Computed values

Mg2Sc2Pd3Pt9 (Cm), Cm atomic arrangement with 33% mixed pairs by r²SCAN → energy of formation -0.83 eV per atom
Pd2Pt4Ge3 (Amm2) by r²SCAN → lattice constant a 3.604 Å, lattice constant b 11.64 Å, lattice constant c 6.590 Å, density 14.54 g/cm³, mean distance to the nearest neighbour 2.507 Å, shortest distance from Ge to its first shell of neighbours 2.443 Å
In2Si5 (R-3m) by rMS-RPBEl (remark: doubtful) → density of states within about 0.2 eV of the Fermi level 0.375 states/eV per atom
PbMoF6 (P312), -1.5% uniaxial strain along [0001] by CHGNet 0.3.0 (machine-learned potential) → energy relative to the unstrained cell 0.254 meV/atom, uniaxial stress, positive in tension -0.303 GPa
Cd5HgSSe5 (R3) by Stillinger-Weber (force field) (remark: without LO-TO splitting) → top optical phonon 343 cm⁻¹
Ta2AgO6 (P-1) by r²SCAN (remark: doubtful: it includes the strain energy of another functional's geometry) → energy of formation -2.40 eV per atom
Mo2Mn3Al (Cmmm) by PBEsol+DMFT → largest lasting moment of a d shell in the paramagnet 0.290 μB, largest instantaneous moment of a d shell 1.953 μB, mass enhancement of the quasiparticles 1.398
Al2NAs (R-3m) by HSE → calculated band gap 0.00 eV
Ti4MgSiC2 (P-6m2) by r²SCAN → bulk modulus 128 GPa
In2Ru (P4/mmm) by OFR2 → calculated band gap 0.00 eV
V2CO (P63/mmc) by PET-MAD-S 1.6 (machine-learned potential) → volume 9.1 Å³ per atom
ScNbCo4 (F-43m) by r²SCAN → energy of formation -0.06 eV per atom
SnInO4 (I-4m2) by GGA-PBEsol → energy of formation -1.29 eV per atom
PbF4 (lead tetrafluoride) (I-43m) by PET-OMAD-S+D3(BJ) (machine-learned potential) → volume 13.8 Å³ per atom [measured: PbF4 (I4/mmm): volume = 14.48 Å³/atom (diffraction)]
HfPtO4 (I41md) by DFT-LDA (remark: doubtful: it includes the strain energy of another functional's geometry) → energy of formation -2.29 eV per atom
Ag3In2 (P-3m1) by GGA-PBEsol → density of states within about 0.2 eV of the Fermi level 0.260 states/eV per atom